Task: estimate the PET-OMat-S (machine-learned potential) result for BeNaAs (P6₃/mmc).
Answer: volume 19 Å³/atom
Measurements on BeNaAs (P63/mmc) find a volume of 18.85 Å³/atom (diffraction).

Q: What does PET-OMAD-S+D3(BJ) (machine-learned potential) give for AsP (R3m)?
A: The bulk modulus is 78 GPa.

Task: estimate the SevenNet-0 (machine-learned potential) result for a neutral F vacancy in matlockite (PbFCl) (P4/nmm) (24-atom cell, from the pure elements).
Answer: formation energy 3.8 eV

Task: estimate the LDA+U result for the point defect Sb_{Hf} in HfGeO₄ (C2/c) (1 in 4) (remark: doubtful).
Answer: net spin moment of the cell 0.001 μB and largest spin moment on one atom 0.000 μB

Task: estimate the DFT (PBE) result for NiW₂ (100) (I4/mmm) (8.0 Å film).
Answer: work function 4.0 eV

Q: What does DFT-LDA give for NiCoVSi₆ (100) (I4mm) (7.2 Å film)?
A: The calculated band gap is 0.0 eV.

Q: What does DFT-LDA give for W₂TaSi₆ (001) (Fmmm) (6.9 Å film) (remark: doubtful: it includes the strain energy of another functional's geometry)?
A: The surface energy is 2.6 J/m2.

Task: estimate the GLLB-SC result for Zn₃S₂Te (R3).
Answer: hole mass (harmonic mean over directions) 0.380 m_e

Task: estimate the DFT (PBEsol) result for Sc (Fm-3m).
Answer: density of states within about 0.4 eV of the Fermi level 1.787 states/eV per atom, shear modulus (Hill average) 24.86 GPa, Young's modulus (Hill average) 64.69 GPa, elastic constant C11 74.10 GPa, elastic constant C12 44.30 GPa and elastic constant C44 35.02 GPa
In the lab, Sc (P63/mmc) shows a Young's modulus of 74.4 GPa (CRC handbook value). In the lab, Sc (α, P63/mmc) shows a shear modulus of 29.7 GPa.

Task: estimate the DFT-LDA result for hexagonal K₃Sb.
Answer: volume 40 Å³/atom
In the lab, K3Sb (P63/mmc) shows a volume of 42.02 Å³/atom (diffraction).

Task: estimate the DFT (PBEsol) result for matlockite-type SrFBr (100) (P4/nmm) (4.2 Å film).
Answer: ionization energy 7.1 eV

Q: What does DFT (PBEsol) give for the point defect Se_{Te} (q = 0) (site 1 of 3) in Cd₂SeTe (P1) (24-atom cell, from the pure elements)?
A: The formation energy is -0.3 eV.